Sr2Ba3CaN2Sb2 (Fmmm) by vdW-DF2 => elastic Debye temperature 262.6 K
ZrTaW2C4(010) slab (P2_1/m), 6.2-Å-thick slab by r2SCAN+D3(BJ)+SOC (remark: doubtful: it includes the strain energy of another functional's geometry) => surface energy 3.36 J/m2
1T-SnSe2 (P-3m1), Si_{Se}, 1/18 substitution by PBE0 => computed widest gap near the Fermi level 1.182 eV, computed gap between filled and empty levels 1.182 eV [measured: undoped SnSe2 (1T layered hexagonal (trigonal), P-3m1): band gap = 1.0 eV (optical absorption)]
CaRh2GaGe (I4mm), neutral Rh_{Ge}, supercell size: 25 atoms by hybrid DFT (HSE06) => density of states within about 0.4 eV of the Fermi level 0.333 states/eV per atom